First-principles data

Q: What does r²SCAN+rVV10 give for B2O2S (I41/amd)?
A: The ΔE_f is -1.8 eV per atom.

Task: estimate the r²SCAN+rVV10 result for CoAu2Te5 (P21/m).
Answer: ΔE_f -0.1 eV per atom

Q: What does r²SCAN+rVV10 give for FePdSnGeS4 (P1)?
A: The ΔE_f is -0.3 eV per atom.

Q: What does r2SCAN give for Cu4HfO4 (Pcca)?
A: The ΔE_f is -1.5 eV per atom.

Task: estimate the r²SCAN+rVV10 result for AlBSF4 (Fmm2).
Answer: ΔE_f -2.8 eV per atom

Q: What does r²SCAN+rVV10 give for La3As4 (P-1)?
A: The ΔE_f is -1.5 eV per atom.

Experimentally, MnO2 (pyrolusite, β, P42/mnm) has a formation enthalpy of -520.03 kJ/mol, or -1.7966 eV/atom.
Q: What does r²SCAN+U give for MnO2 (Pa-3)?
A: The ΔE_f is -1.7 eV per atom.

Q: What does r²SCAN+rVV10 give for Al2Sn3N4 (P3m1)?
A: The ΔE_f is -0.7 eV per atom.

Task: estimate the r²SCAN+rVV10 result for Ga3S7 (Cc).
Answer: ΔE_f -0.6 eV per atom

Task: estimate the r2SCAN result for LaYTiO5 (P21/c).
Answer: ΔE_f -3.7 eV per atom

Q: What does r²SCAN+rVV10 give for SiTe3 (I4/mcm)?
A: The ΔE_f is 0.2 eV per atom.

Task: estimate the r2SCAN result for CsCd4Fe5S12 (P1).
Answer: ΔE_f -0.7 eV per atom

Task: estimate the r²SCAN+U result for CuTi2O5 (C2/c).
Answer: ΔE_f -2.6 eV per atom

Task: estimate the r²SCAN+rVV10 result for CuCrVSe4 (Imma).
Answer: ΔE_f -0.7 eV per atom

Task: estimate the r2SCAN result for Mn2AlGe2 (Cm).
Answer: ΔE_f -0.1 eV per atom

Task: estimate the r²SCAN+rVV10 result for Pb2ZrO5 (P-1).
Answer: ΔE_f -2.1 eV per atom

Q: What does r2SCAN give for Ca2Mg3CdNiS7 (P1)?
A: The ΔE_f is -1.5 eV per atom.

Task: estimate the revTPSS result for ScNiCuGa (F-43m).
Answer: ΔE_f -0.5 eV per atom

Q: What does r²SCAN+rVV10 give for ZrRuP2 (P63/mmc)?
A: The ΔE_f is -0.9 eV per atom.

Experimentally, V2O5 (Pmmn) has a formation enthalpy of -1550 kJ/mol, or -2.295 eV/atom (298 K, Kubaschewski thermochemical tables).
Task: estimate the r²SCAN+rVV10 result for V2O5 (C2).
Answer: ΔE_f -2.5 eV per atom

Q: What does r2SCAN give for Co2PdZn2 (P41212)?
A: The ΔE_f is -0.1 eV per atom.

Q: What does r²SCAN+rVV10 give for SrCu2F6 (C2/c)?
A: The ΔE_f is -2.7 eV per atom.

Q: What does r²SCAN+rVV10 give for NbNF2 (P21/c)?
A: The ΔE_f is -2.5 eV per atom.

Q: What does r2SCAN give for Ca7La2Y2O9 (I4/mmm)?
A: The ΔE_f is -2.9 eV per atom.

Q: What does r²SCAN+rVV10 give for Na7AgPd4Te7Se (Cm)?
A: The ΔE_f is -0.7 eV per atom.

Q: What does r²SCAN+rVV10 give for Ti3CSb (Pnma)?
A: The ΔE_f is -0.8 eV per atom.

As measured, CuBr (F-43m) has a formation enthalpy of -104.6 kJ/mol, or -0.5421 eV/atom (298 K).
Task: estimate the r2SCAN result for gamma-CuBr (F-43m).
Answer: ΔE_f -0.3 eV per atom

Q: What does r²SCAN+rVV10 give for Ga3SbAs2 (C2)?
A: The ΔE_f is -0.3 eV per atom.

Q: What does r2SCAN give for LaYCo2C2 (P-4m2)?
A: The ΔE_f is -0.3 eV per atom.

Q: What does r²SCAN+U give for BaMnCrO6 (Pmc21)?
A: The ΔE_f is -2.2 eV per atom.

Q: What does r²SCAN+rVV10 give for CsMnP (P4/nmm)?
A: The ΔE_f is -0.7 eV per atom.

Task: estimate the r²SCAN+rVV10 result for ZnAl2SnO6 (Pc).
Answer: ΔE_f -2.6 eV per atom